Computed values

r2SCAN meta-GGA gives a neutral Pd-on-Au antisite in Mg4Pd3Au [R-3m] (32-atom cell) an average displacement of first-nearest-neighbor atoms away from the defect site of -0.031 Å and a largest host-atom relaxation distance of 0.032 Å.
DFT (PBEsol) predicts that the (101) facet of RhTa$_2$Zr$_2$ [I4/mmm, No. 139] (d$_{slab}$ = 9.7 Å) has a work function Φ of 3.25 eV.
vdW-DF2 gives the (11$\bar{2}$0) facet of AlCuPt [P$\bar{3}$m1, No. 164] (d$_{slab}$ = 6.4 Å) (remark: doubtful: it includes the strain energy of another functional's geometry) an E$_{surf}$ of 0.81 J/m2.
r2SCAN meta-GGA predicts that a sheet of VSe$_2$H [R3m, No. 160] (1-layer slab) has an E$_{vac}$ − E$_{CBM}$ of 4.35 eV.
rev-vdW-DF2 gives Sb substituting for Se (site 4 of 4) in 4H-NbSe2 [P-6m2] (1 in 24) a DOS within ~0.4 eV of E$_F$ of 0.768 states/eV per atom.
SCAN+rVV10 gives alpha-UO$_3$ [P$\bar{3}$m1, No. 164] a theoretical largest spacing between adjacent energy levels near the Fermi level of 1.995 eV and a theoretical energy gap between occupied and unoccupied states of 1.995 eV. Experimentally, UO3 (P-3m1) has a band gap of 2.26 eV (film, UV-vis spectroscopy).
optB86b-vdW predicts that the (11$\bar{2}$0) facet of TiS [P6$_3$/mmc, No. 194] (d$_{slab}$ = 14.4 Å) (remark: doubtful: it includes the strain energy of another functional's geometry) has an E$_{surf}$ of 1.55 J/m2.
DFT (PBEsol) predicts that a (11-20) film of CuSr$_2$Ba (around 9 Å in thickness, indices relative to the ordered structure's axes) has a work function Φ of 2.56 eV.
HSE12s predicts that Ni5S7O [Cm] (remark: doubtful: it includes the strain energy of another functional's geometry) has an enthalpy of mixing ΔH$_{mix}$ from the C2/m end members Ni$_5$O$_8$ and Ni$_5$S$_8$ of 180.9 meV/atom.
HSE06 hybrid DFT gives substitutional Sn on the Si site (Sn$_\text{Si}$) in Sc$_3$SiC [Pm$\bar{3}$m, No. 221] (substitution level 1/8) an energy of substitution of -0.57 eV.
r2SCAN meta-GGA gives CoScGe [P$\bar{6}$2m, No. 189] a min. optical phonon freq. at Γ (imag. as negative) of 86.77 cm-1.
DFT-LDA gives AgYSe$_2$ [P$\bar{4}$2$_1$m, No. 113] (remark: doubtful: it includes the strain energy of another functional's geometry) a ΔE$_f$ of -1.21 eV/atom.
rMS-RPBEl predicts that ordered ScTe$_{0.75}$Se$_{0.25}$ [Pm$\bar{3}$m, No. 221] (remark: doubtful: the cell and its end members may not have kept one structure) has an enthalpy of mixing ΔH$_{mix}$ from the Fm$\bar{3}$m end members ScSe and ScTe of 39.86 meV/atom.
r2SCAN+rVV10 predicts that the (100) facet of Co$_2$CaSi$_2$N [I4/mmm, No. 139] (d$_{slab}$ = 5.5 Å) has an E$_{surf}$ of 2.23 J/m2.
DFT-LDA predicts that Bi substituting for As (site 1 of 4) in Ga3AlAs4 [P3m1] (1 in 16) (remark: doubtful: it includes the strain energy of another functional's geometry) has an energy of substitution of 1.24 eV.
DFT (PBEsol) predicts that the (010) facet of VMgO$_3$ [Cmcm, No. 63] (d$_{slab}$ = 20.3 Å) has an E$_{surf}$ of 0.81 J/m2.
AM05 predicts that a neutral Ga vacancy defect (v$_\text{Ga}$) in GaNi$_4$Zr [F$\bar{4}$3m, No. 216] (relative to the pure elements, supercell of 24 atoms) (remark: doubtful: it includes the strain energy of another functional's geometry) has a defect formation energy of 2.26 eV.
r2SCAN meta-GGA predicts that a neutral Pd-on-Fe antisite in WFePd6 [P4/mmm] (32-atom cell, from the pure elements) (remark: doubtful: the run may have ended in a false, metastable or unconverged electronic or spin state) has a defect formation energy of -0.44 eV.
DFT (PBEsol) predicts that the (0001) facet of Rh$_3$V [P6$_3$/mmc, No. 194] (d$_{slab}$ = 10.7 Å) has an E$_{surf}$ of 2.68 J/m2.
HSE06+D3(BJ) gives Sb substituting for Te in Zn4Se3Te [Pmm2] (1 in 4) a theoretical largest spacing between adjacent energy levels near the Fermi level of 1.294 eV and a theoretical energy gap between occupied and unoccupied states of 0.000 eV.
PET-OMat-S (machine-learned potential) gives a neutral In vacancy defect (v$_\text{In}$) in Al$_3$GaIn$_2$Sb$_6$ [Pmm2, No. 25] (relative to the pure elements, supercell of 48 atoms) a defect formation energy of 1.96 eV.
PET-OMat-S (machine-learned potential) predicts that substitutional Sc on the Y site (Sc$_\text{Y}$) in rock salt YN (substitution level 1/16) has an energy of substitution of 0.05 eV.
TM gives InVNbC [P$\bar{3}$m1, No. 164] a DOS within ~0.4 eV of E$_F$ of 0.576 states/eV per atom.
optB88-vdW predicts that the (10$\bar{1}$0) facet of Ni$_5$Mn [P$\bar{6}$2m, No. 189] (d$_{slab}$ = 11.1 Å) has a DOS within ~0.2 eV of E$_F$ of 1.462 states/eV per atom, a near-E$_F$ spin polarization of -57.32 % and a maximum spin magnetic moment on a single atom of 3.125 μ_B.